Computed values

According to PBEsol, a (112̄0)-oriented Y₂SSeH₂ surface (P3̄m1) (9.4 Å thick film) has an ionisation energy of 4.8 eV.

At the PBEsol level, Zn incorporated on the Mg sublattice in MgNi₂Cu₃ (P6/mmm) (site fraction 1/6) shows a substitution energy of 0.7 eV.

According to PBEsol, RhCoNiAl₃ (P4mm) has a v_t (polycrystal) of 3.719 km s⁻¹ and an elastic-constant Debye temperature T_D of 537.8 K.

According to r2SCAN, SrY2O4 (Cmcm) has an average electron effective mass of 0.71 m_e.

According to r2SCAN, NiCu (I4₁/amd) has a D(E) averaged from about 0.2 eV below to about 0.2 eV above E_F of 1.323 states/eV per atom and a Fermi-surface average of v_F of 1.675 10⁵ m/s.

According to r2SCAN, Ni incorporated on the Cu sublattice in CoCuAl (F4̄3m) (site fraction 1/16) (remark: doubtful: the cells may be in different spin or electronic states, so their differences needn't come from the stated change) has a substitution energy of -5.8 eV.

According to PBEsol, Sn incorporated on the As sublattice (site 2 of 6) in In₆GaPAs₆ (Cm) (site fraction 1/18) (remark: doubtful: the moment doesn't fit the electron count, so bands are partly filled on this k-mesh) has a net spin magnetic moment per cell of 0.591 Bohr magnetons and a maximum site-projected spin moment of 0.063 Bohr magnetons.

At the HSE06 level, Zn incorporated on the In sublattice (site 2 of 4) in In₇P₅As₂ (I4̄m2) (site fraction 1/14) (remark: doubtful) shows a calculated max. energy gap near E_F of 0.883 eV.

According to HSE06, a (010) film of Ga3Al2NP4 (about 8 Å thick (on the ordered crystal's own axes)) has a calculated band gap E_g of 2.3 eV.

According to PET-OMat-S (machine-learned potential), a (101)-oriented Ti₃Mo₂Zn surface (P4/mmm) (12.0 Å thick film) has a surface formation energy of 2.1 J/m^2.

According to HSE06, Pb8Se3TeS4 (Pm) has a median optical transition energy of 3.187 eV.

According to PBEsol+D3(BJ), a (010)-oriented MgCd₃SSe₃ surface (Cm) (8.5 Å thick film) (remark: doubtful: it includes the strain energy of another functional's geometry) has a surface formation energy of 0.6 J/m^2.

According to HSE12, As substituting for Se in Cd2GeSe4 (I-4) (1 in 20) has a calculated max. energy gap near E_F of 1.677 eV, a calculated HOMO-LUMO energy gap ΔE_HL of 1.677 eV, a net spin magnetic moment per cell of 1 Bohr magnetons and a maximum site-projected spin moment of 0.423 Bohr magnetons.

According to PET-OMAD-S (machine-learned potential), a neutral Mg-on-La antisite in MgLa₃O (Pm3̄m) (40-atom simulation cell, with respect to the elemental phases) has a defect formation enthalpy ΔH_f of 0.5 eV.

Measurements on undoped MgWO4 (P2/c) find a band gap of 4.95 eV (77 K, excitation threshold of thermally stimulated luminescence). According to TASK, In incorporated on the Mg sublattice in monoclinic magnesium wolframate (site fraction 1/4) has a calculated max. energy gap near E_F of 4.093 eV and a calculated HOMO-LUMO energy gap ΔE_HL of 0.000 eV.

At the HSE06 level, Y incorporated on the Ca sublattice in Sr₂CaTaO₆ (P2₁/c) (site fraction 1/4) shows a substitution energy of -5.0 eV.